DFT results

compound  symmetry  system  theory  remark  result  observed
ordered Cd₀.₅Hg₀.₅Se₀.₂₅Te₀.₇₅  R3m, #160  -  Stillinger-Weber (force field)  -  elastic constant C44 16.32 GPa; Poisson's ratio (Hill) 0.321; aggregate compressional wave velocity V_P 3.138 km s⁻¹; isotropic aggregate V_S 1.612 km s⁻¹; Debye temperature derived from elastic moduli 168.7 K  -
ordered Mg₀.₅Zn₀.₅S  R3̄m, #166  -  DD-PBE0  -  calculated E_g (direct) 3.733 eV  -
ZrCuIn  P63mc  -  HSE06  -  mean density of states in a window of roughly ±0.2 eV centred on E_F 0.208 states/eV per atom; G_VRH 66.53 GPa; E_VRH 165.2 GPa; elastic constant C11 196.9 GPa; elastic constant C12 78.03 GPa; elastic constant C13 64.04 GPa  -
Nb₂TaC₃  P6̄m2, #187  -  r2SCAN  -  heat of formation -0.27 eV atom⁻¹  -
SnTiHfS₆  R3, #146  -  r2SCAN  -  calculated E_g (direct) 1.074 eV  -
ordered Mg₀.₂₅Zn₀.₇₅S  Amm2, #38  -  r2SCAN  -  calculated E_g (direct) 2.956 eV  Mg0.25Zn0.75S (alloy, P63mc): band gap 3.95 eV (film, 300 K, optical transmission)
PbGe3Si2N8  R-3m  -  RPA@r2SCAN  -  heat of formation 0.04 eV atom⁻¹  -
Ag2HPS4  P1  -  PBEsol  -  heat of formation -0.19 eV atom⁻¹  -
Mo₂HfTi₂  R3̄m, #166  on the lattice of Ti2TaMo2  r2SCAN  -  ρ_0 × λ (∥ c) 7.346 10⁻¹⁶ Ω m²  -
Cu₄ScY  C2/m, #12  -  PET-OMat-S (machine-learned potential)  -  V/N 16.5 A^3/atom  -
TaLaN₂Se  P4mm, #99  -  PBEsol  -  heat of formation -1.46 eV atom⁻¹  -
B2SiGe3P2  C2  -  HSE06  -  frequency of the highest optical mode at Γ in the computed cell 743.8 cm-1; mixing enthalpy with respect to I4̄2d BSi₂P and I4̄2d BGe₂P 1.455 meV atom⁻¹  -
GeC (germanium carbide)  R3m, #160  on the lattice of SiC  DD-r2SCANH  -  calculated E_g (direct) 4.885 eV  -
stannite silver zinc tin sulfide  -  +0.5% biaxial strain in the (110) plane  vdW-DF3-opt1  -  strain energy 0.148 meV atom⁻¹; average in-plane stress (tensile positive) 0.502 GPa  -
chalcopyrite silver indium selenide  I4̄2d, #122  -  LDA  -  V/N 26.7 A^3/atom  volume 27.00 Å³/atom (diffraction)
Mn₃Nb₂Ti  P4/mmm, #123  -  PBEsol  -  elastic constant C13 122.7 GPa; elastic constant C33 415.4 GPa; elastic constant C44 60.70 GPa; largest local spin magnetic moment μ_spin 0.148 μ_B; Poisson's ratio (Hill) 0.325; aggregate compressional wave velocity V_P 6.436 km s⁻¹  -
LaAgSn  F-43m  -  PET-OMAD-S (machine-learned potential)  -  G_VRH 16.36 GPa; E_VRH 45.34 GPa; elastic constant C11 96.78 GPa; elastic constant C12 50.65 GPa; elastic constant C44 12.97 GPa; Poisson's ratio (Hill) 0.386  -
W2TaSi2C5  P3m1  -  BLYP  doubtful: it includes the strain energy of another functional's geometry  heat of formation 0.13 eV atom⁻¹  -
InZn₂Pt  I4̄m2, #119  -  PBEsol  -  calculated VBM–CBM gap 0.00 eV  -
Zr₃WSi₃Ge  Pm, #6  -  BEEF-vdW  doubtful: it includes the strain energy of another functional's geometry  heat of formation -0.56 eV atom⁻¹  -
Ru3Ga  I4/mmm  -  PBEsol  -  mean density of states in a window of roughly ±0.2 eV centred on E_F 1.170 states/eV per atom; mean Fermi velocity ⟨v_F⟩ 3.509 10⁵ m/s; G_VRH 96.12 GPa; E_VRH 258.3 GPa; elastic constant C11 369.9 GPa; elastic constant C12 239.4 GPa  -
AlSiS₃  P3̄1m, #162  -  PET-OMat-S+D3(BJ) (machine-learned potential)  -  V/N 19.2 A^3/atom  -
Ba2GaTaO6  Fm-3m  -  HSE06+BSE  -  binding energy E_bind of the lowest momentum-direct exciton 0.819 eV; refractive index at λ = 589 nm from the Bethe–Salpeter equation 2.240  -
Ag₂W₃Ta  Cmmm, #65  -  PBEsol  -  heat of formation 0.32 eV atom⁻¹  -
Zn2TiSe2S2  Fmm2  -  HSE06  -  CBM effective mass 0.60 m₀  -
HgZn3SeTeS2  Pmm2  -  r2SCAN  -  heat of formation -0.66 eV atom⁻¹  -
Sn₂Rh₃Sr  P6mm, #183  -  r2SCAN  -  V/N 20.4 A^3/atom  -
ordered LaW₂Si₀.₅Ge₁.₅C  I4mm, #107  +1.6% uniaxial strain along [110], other dimensions held  r2SCAN  -  ⟨d_NN⟩ 2.365 Å; minimum first-shell distance around Si 2.514 Å; maximum first-shell Si–neighbour separation r_max 2.596 Å  -
InFrS₂  C2/c, #15  -  PBEsol  -  calculated E_g (direct) 2.283 eV  -
hexagonal Mn3Ge  P63/mmc  +1.6% biaxial strain in the (0001) plane  LDA+SOC  -  mean density of states in a window of roughly ±0.2 eV centred on E_F 1.645 states/eV per atom; largest local spin magnetic moment μ_spin 2.587 μ_B; largest single-atom μ_orb (magnitude) 0.016 μ_B  unstrained Mn3Ge (hexagonal, P63/mmc): ordered moment 2 μB (for Mn, neutron diffraction)
Zn₃Mg₃S₂Se₄  Cm, #8  -  r2SCAN  -  average distance from the Mg site to its 4 nearest neighbors 2.506 Å  -
NaLiScMnSe4  P2/m  -  PBEsol  -  heat of formation -1.11 eV atom⁻¹  -